trigonal Al4Se3S in P3m1, in the Ga4Se3S lattice by LDA → calculated smallest direct gap 1.585 eV
monoclinic SnGeSi10 in Cm by HSE06@PBE → calculated smallest direct gap 1.422 eV
Ba2H6CoO6 in P21/c, +3.6% biaxial strain in the (010) plane by PBE → largest spin moment on one atom 2.456 μB, energy relative to the unstrained cell 4.981 meV/atom, mean in-plane stress, positive in tension 1.867 GPa
W2O3S3 in Cmm2, +0.5% uniaxial strain along [010] by r²SCAN+D3(BJ) (remark: doubtful: the gap is so narrow that the bands may be crossed or inverted) → calculated smallest direct gap 0.061 eV
monoclinic InGaN2 in Cm, -0.5% axial strain in the [001] direction by GFN1-xTB (tight binding) → volume 15 Å³/atom
tetragonal ReMoS6 in P4/mmm, at 4 GPa by vdW-DF-C09 → volume 24 Å³/atom
SnO2 in Pbca by PET-OMAD-S+D3(BJ) (machine-learned potential) → volume 13 Å³/atom; vs experimental value: SnO2 (P42/mnm): volume = 11.91 Å³/atom (diffraction)
TiSn3S7Se, sheet by r²SCAN+SOC → electron affinity 6.0 eV
rhombohedral KLiTa2O6 in R3 by PBE → volume 13 Å³/atom
orthorhombic AlB7N8 in Imm2, at 1.5 GPa by MACE-MPA-0+D3(BJ) (machine-learned potential) → volume 9 Å³/atom
rhombohedral Si3C in R3m, -4.5% axial strain in the [1-100] direction by Tersoff (force field) → energy relative to the unstrained cell 14.46 meV/atom, uniaxial stress, positive in tension -7.125 GPa
Bi2TiAlO6 in Amm2, +1% uniaxial strain along [010] by PBEsol → longest distance from O to its first shell of neighbours 2.259 Å, mean transverse strain -0.263 %
tetragonal TiVO4 in I-4m2, F222 before optimization by LDA → net magnetic moment 0.1 μB/atom
cubic Cs2AgGaF6 in Fm-3m by PBEsol → volume 17 Å³/atom
tetragonal Na2FeP2O7 in P-421m by r2SCAN → largest spin moment on one atom 3.610 μB
CdMg4S4Te in R3m by PBE → mean electron effective mass 0.20 m_e
Janus SnSSe in P3m1, +2.4% axial strain in the [11-20] direction by HSE06 → calculated smallest direct gap 1.787 eV
TaNbO5 in Pm, +1.2% biaxial strain in the (001) plane by PBEsol → volume 14 Å³/atom
cubic Sr2HfGeO6 in Fm-3m by revPBE → volume 13 Å³/atom
monoclinic HgZnS2 in Cm by PET-OMAD-S (machine-learned potential) → formation energy -0.5 eV/atom
hexagonal Hf3Nb2Al3 in P63/mcm by PET-OMAD-S (machine-learned potential) → volume 18 Å³/atom
cubic barium zirconate in Pm-3m, +1.5% axial strain in the [001] direction by PBE → volume 15 Å³/atom; vs experimental value: unstrained BaZrO3 (Pm-3m): volume = 14.73 Å³/atom (diffraction)
HfW2S3Se3, sheet by LDA (remark: doubtful) → ionization energy 5.8 eV
monoclinic Cr4TiVC4 in C2/m by PBE → formation energy -0.3 eV/atom